Calculated properties

Within DFT-r2SCAN, BaGa4O7 (space group Pmn21) is found to have a principal EFG component Vzz at the Ba site of 6.42 ×10²¹ V/m², a quadrupole asymmetry parameter for barium of 0.14, a magnitude of the Ba quadrupole coupling constant of 36.6 MHz and a frequency of the uppermost Ba NQR line of 18.4 MHz.

Within DFT-r2SCAN, Cu2HgO4 (space group I41/a, no. 88) is found to have a principal EFG component Vzz at the Cu site of -10.4 ×10²¹ V/m², a quadrupole asymmetry parameter for copper of 0.25, a magnitude of the Cu quadrupole coupling constant of 55.4 MHz, a frequency of the uppermost Cu NQR line of 28.0 MHz, a principal EFG component Vzz at the O site of -10.6 ×10²¹ V/m² and a quadrupole asymmetry parameter for oxygen of 0.44.

BaAu2Sb2 (space group P4/nmm, no. 129) was studied in r2SCAN+rVV10, where its minimum Au–Sb interatomic distance equals 2.70 Å and its minimum Ba–Au interatomic distance equals 3.60 Å.

Pt2RhSn (space group P4/mmm) was studied in DFT-r2SCAN, where its unscreened Drude plasma energy equals 3.34 eV, its lowest principal unscreened plasma frequency equals 3.20 eV, its plasmonic figure of merit −ε′/ε″ at 633 nm equals 0.09, its solar absorptance at zero transmittance equals 39 %, its luminous transmittance of a 10 nm thick film equals 14 % and its mean imaginary part of the interband dielectric function from 800 to 2500 nm equals 31.

TiAgAl2 (space group P4/mmm, no. 123) was studied in DFT-r2SCAN, where its real part of the relative permittivity at 633 nm equals 5.9 and its ε″(633 nm) equals 16.

Within DFT-r2SCAN, PdV2O6 (space group C2/c, no. 15) is found to have an electron occupation of the 4d subshell per palladium atom of 8.4, a Pd 4d-band center vs. VBM (occupied states) of -2.31 eV, an electron occupation of the 3d subshell per vanadium atom of 2.9, a V 3d-band center vs. VBM (occupied states) of -4.71 eV, an electron occupation of the 2p subshell per oxygen atom of 4.7 and an O 2p-band center vs. VBM (occupied states) of -4.00 eV.

NiTiTe2 (space group Cmce, no. 64) was studied in r2SCAN+rVV10, where its PDOS(EF) of nickel 3d orbitals per eV per atom of Ni equals 0.20, its PDOS(EF) of titanium 3d orbitals per eV per atom of Ti equals 0.48, its PDOS(EF) of tellurium 5s orbitals per eV per atom of Te equals 0.006 and its PDOS(EF) of tellurium 5p orbitals per eV per atom of Te equals 0.15.

Within DFT-r2SCAN, Sc6PdSn2 (space group P-62m, no. 189) is found to have a PDOS(EF) of scandium 3d orbitals per eV per atom of Sc of 0.82, a PDOS(EF) of palladium 4d orbitals per eV per atom of Pd of 0.088, a PDOS(EF) of tin 5s orbitals per eV per atom of Sn of 0.009 and a PDOS(EF) of tin 5p orbitals per eV per atom of Sn of 0.25.

Within DFT-r2SCAN, the 193Ir Mössbauer spectrum of La2FeIr3P4 (space group P-4m2, no. 115) is found to have an average isomer shift relative to Ir metal of 0.18 mm/s.

Within DFT-r2SCAN, AgCuPd2F8 (space group P-1, no. 2) is found to have a volume scaling exponent of the magnetic moment of 0.09 and a bulk modulus −V(∂P/∂V) of 46.3 GPa.

ZnS (space group P3m1, no. 156) was studied in DFT-r2SCAN, where its Pugh ratio (K/G) equals 2.20, its longitudinal speed of sound equals 5.52 km s⁻¹, its transverse acoustic velocity equals 2.94 km s⁻¹, its Debye-averaged speed of sound equals 3.28 km s⁻¹, its Debye temperature (ΘD) equals 363 K and its κ_min equals 0.87 W/mK. When ZnS (F-43m) is measured, the longitudinal speed of sound is 5.398 km/s (295 K, Voigt-Reuss-Hill average of measured elastic constants) and the transverse speed of sound is 2.78 km/s (from the shear modulus and density). When ZnS (phase not stated) is measured, the Debye temperature is 315 K (calorimetric, low-temperature limit).

Within DFT-r2SCAN, La2Pd4Pt2P (space group I4/mmm, no. 139) is found to have an interband imaginary permittivity ε″ at 0.5 eV of 21, an interband imaginary permittivity ε″ at 0.75 eV of 49, an interband imaginary permittivity ε″ at 1 eV of 32, an interband imaginary permittivity ε″ at 1.25 eV of 22, an interband imaginary permittivity ε″ at 1.5 eV of 18 and an interband imaginary permittivity ε″ at 2 eV of 12.